| crystal | symmetry | case | experiment | method | remark | result |
|---|---|---|---|---|---|---|
| chalcopyrite CdGeP₂ | I4̄2d, tetragonal | - | volume 22.15 Å³/atom (diffraction) | HSE06 hybrid DFT | - | V/N 22.5 A^3/atom |
| Ge₇Si₂C₃ | Cm, monoclinic | neutral C vacancy defect (site 2 of 3), 36 atoms per supercell, pure elements as reference | - | r2SCAN meta-GGA | - | ΔEf 1.03 eV |
| ZnSnSSe | R3m, rhombohedral | sheet, 1L nanosheet | - | rev-vdW-DF2 | - | formation energy -0.46 eV per atom |
| (100)-oriented RuNb₃ surface | Immm, orthorhombic | film thickness 9.6 Å | - | DFT (PBEsol) | - | γ_surf 2.99 J/m2 |
| B2 MnNi | Pm3̄m, cubic | - | - | DFT (PBEsol) | - | DOS within ~0.4 eV of EF 0.803 states/eV per atom; degree of spin polarisation around EF -40.89 %; maximum site-projected spin moment 3.425 Bohr magnetons |
| Au₃Ni | C2/m, monoclinic | Mn-on-Ni substitution, substituted fraction x = 1/8 | - | optB88-vdW | - | DOS within ~0.4 eV of EF 0.681 states/eV per atom; degree of spin polarisation around EF -5.37 %; M_tot per cell 4.349 Bohr magnetons; maximum site-projected spin moment 4.014 Bohr magnetons |
| (101)-oriented Sn₄Ag surface | P4/nbm, tetragonal | film thickness 4.4 Å | - | SOGGA | - | work function Φ 4.17 eV |
| PbSe2 | I4/mcm | V substituting for Pb, 25% V | - | PBEsol+U | doubtful: the moment doesn't fit the electron count, so bands are partly filled on this k-mesh | M_tot per cell 2.539 Bohr magnetons; maximum site-projected spin moment 2.349 Bohr magnetons |